Simulation summary

When TiZrTe3 (P21/m) is calculated with vdW-DF3-opt2 (remark: doubtful: it includes the strain energy of another functional's geometry), the ΔE_f is -0.83 eV/atom.
When the (10-11) surface of Fe3SnGe (R-3m) (4.2 Å film) is calculated with GGA-PBEsol, the E_surf is 1.53 J m-2.
We ran GGA-PBEsol on a (10-10) thin film of Al2MgB6 (~14 Å slab cut parallel to {11-20} of the hexagonal parent structure, with Sn occupying the outermost Al sites) and found that its average nearest-neighbour interatomic distance is 1.940 angstrom, its vertical distance between the top and bottom atoms is 13.28 angstrom and its substituent–host NN distance in the slab is 2.510 angstrom.
We ran N12 on a sheet of W2Mo3S10 (Cm) (1 layer) and found that its calculated direct band gap is 1.669 eV. Measurements on Mo0.6W0.4S2 (alloy, P63/mmc) find an optical gap of 1.83 eV (film, 5.2 nm, A exciton peak in optical transmission).